Computed values

## zinc-blende HgSe (space group F-43m), -0.5% uniaxial strain along [111]
DFT-PBEsol results
theoretical energy band gap: 0.0 eV
lab value: unstrained HgSe (F-43m): band gap = 0.0 eV (zero-gap material)

## AlCu₂Mg₂ (space group Immm, no. 71)
r2SCAN+SOC results
theoretical energy band gap: 0.0 eV

## Al₄BAs₅ (space group R3m, no. 160)
MN15-L results
theoretical energy band gap: 1.1 eV

## SrTiIrGa (space group F-43m)
DFT (LDA) results
theoretical energy band gap: 0.4 eV

## Ti₄CN₃ (space group P2/m, no. 10)
DFT-PBEsol results
theoretical energy band gap: 0.0 eV

## dibismuth tritelluride (Bi₂Te₃) (space group R3̄c, no. 167)
LDA (VWN) results
theoretical energy band gap: 0.3 eV
lab value: Bi2Te3 (rhombohedral): band gap = 0.15 eV (approximate)

## SnIn₂MgO₆ (space group R3, no. 146), +0.5% uniaxial strain parallel to [11̄00]
r2SCAN+D3(BJ) results
theoretical energy band gap: 2.5 eV

## Sn₂ZrHfSe₈ (space group P1̄, no. 2)
rVV10 results
theoretical energy band gap: 0.0 eV

## GaRu₃Sc₂ (space group Cmmm, no. 65), in the Sc₂Ru₃Sn lattice
WC results
theoretical energy band gap: 0.0 eV

## Zn₂CdBeSe₄ (space group R3m, no. 160)
revM06 results
theoretical energy band gap: 3.7 eV

## magnesium germanium nitride (MgGeN₂) (space group R3̄m, no. 166)
AM05 results
theoretical energy band gap: 2.5 eV
lab value: MgGeN2 (Pna21): band gap = 4.28 eV (film, optical transmittance)

## AlWMoTi₃ (space group I4/mmm, no. 139)
HSEsol results
theoretical energy band gap: 0.0 eV

## CdSnTe₂ (space group P3m1, no. 156)
vdW-DF3-opt1 results
theoretical energy band gap: 0.0 eV

## MgSe (space group P4/nmm)
GLLB-SC results
theoretical energy band gap: 4.2 eV
lab value: MgSe (zinc blende, F-43m): band gap = 4.05 eV (300 K)

## MgGeP₂O₈ (space group C2/m, no. 12), +1% uniaxial strain parallel to [001]
r2SCAN+D3(BJ) results
theoretical energy band gap: 4.4 eV

## BeCd2S2Se (space group Imm2)
DFT-HSE06 results
theoretical energy band gap: 2.3 eV